Calculated properties

With PBEsol, we obtain for tetragonal Ga<sub>4</sub>GeSb<sub>2</sub>Te [I-42m, tetragonal] (remark: without LO-TO splitting) a top zone-centre optical mode of 266 1/cm.
With r2SCAN, we obtain for SiC3N4 [Pm] an average electronic part of the relative permittivity of 5.357 and a static refractive index n(0) averaged over directions of 2.315.
Calculations on orthorhombic Al<sub>4</sub>ZrTiO<sub>10</sub> [Amm2, orthorhombic] with r2SCAN yield a theoretical energy band gap of 3.63 eV.
With AM05, we obtain for rhombohedral In<sub>2</sub>Ga<sub>2</sub>P<sub>3</sub>Bi [R3m, rhombohedral] (remark: doubtful: it includes the strain energy of another functional's geometry) a ΔH<sub>f</sub> of -0.13 eV atom⁻¹.
Calculations on tetragonal IrCu [I4<sub>1</sub>/amd, tetragonal] with PET-OMat-S (machine-learned potential) yield a compression modulus of 233 GPa.
With r2SCAN, we obtain for orthorhombic ScAlN<sub>2</sub> [Cmmm, orthorhombic] a G<sub>VRH</sub> of 171.5 GPa, a polycrystalline Young's modulus (Hill) of 412.6 GPa, a Poisson's ratio from the Hill-averaged bulk and shear moduli of 0.203, a longitudinal sound velocity v<sub>l</sub> (polycrystalline) of 10.53 km/s and a S-wave velocity of the polycrystalline material of 6.431 km/s.
Calculations on monoclinic Rb<sub>2</sub>Ga<sub>2</sub>SeTe<sub>3</sub> [C2, monoclinic] with HSE06 yield a theoretical E<sub>g</sub> (direct) of 2.248 eV.
Calculations on pyrochlore Lu<sub>2</sub>V<sub>2</sub>O<sub>7</sub> (12 GPa) with PBEsol yield a DOS near E<sub>F</sub> (about ±0.4 eV) of 0.469 states/eV per atom, a spin polarisation of the electronic states near the Fermi level of 97.07 % and a largest on-site spin moment of 0.843 Bohr magnetons. As measured, Lu2V2O7 (Fd-3m) at ambient pressure has an ordered moment of 0.95 μB (powder, for V, 5 K, SQUID saturation moment per V).